formula  space group  system  theory  remark  result  measured
monoclinic TiGeO₄  C2/m, no. 12  -  PBEsol  -  formation energy -2.43 eV/atom  -
hexagonal Pd₃Fe  P6₃/mmc, no. 194  -  PET-OMat-S (machine-learned potential)  -  formation energy -0.10 eV/atom  Pd3Fe (Pm-3m): formation enthalpy -63.99 kJ/mol (high-temperature direct synthesis calorimetry)
rhombohedral Ga₅Al₃N₄Sb₄  R3m, no. 160  -  optB88-vdW  doubtful: it includes the strain energy of another functional's geometry  formation energy -0.31 eV/atom  -
triclinic InAl₄AsPSb₃  P1, no. 1  ordered P1 structure with 60% unlike-atom pairs  HSE06  -  formation energy -0.37 eV/atom  -
rhombohedral NiVF₆  R3̄, no. 148  -  PBEsol  not the ground state  formation energy -2.38 eV/atom  -
tetragonal Mn₂Ga₅  P4/mbm, no. 127  -3% equibiaxial strain in (001)  HSE06  -  computed bandgap 0.00 eV  -
Ge2Sn3C3  Pm  -  TASK  -  DOS near EF (about ±0.2 eV) 0.030 states/eV per atom  -
tetragonal Fe₂AgIn₃  P4/mmm, no. 123  -  LDA  -  magnetic moment 0.65 μB/atom  -
tetragonal SbGaO₂S  P4mm, no. 99  -  PBEsol  -  lowest zone-centre optic mode frequency (negative when imaginary) 71.94 cm⁻¹; mean clamped-ion dielectric constant 8.041; long-wavelength refractive index n∞ averaged over polarisation directions 2.836; birefringence n∥ − n⊥ relative to the optic axis -0.469  -
orthorhombic CoSi₂  Pnnm, no. 58  -  rSCAN  -  DOS near EF (about ±0.4 eV) 0.384 states/eV per atom  -
NaCdInCl6  P312  -  PET-MAD-S 1.6+D3(BJ) (machine-learned potential)  -  lowest zone-centre optic mode frequency (negative when imaginary) 45.87 cm⁻¹  -
hexagonal LaAg₃Al₂  P6/mmm, no. 191  -  PBEsol  -  cell volume per atom 19.7 Å³/atom  volume 20.21 Å³/atom (diffraction)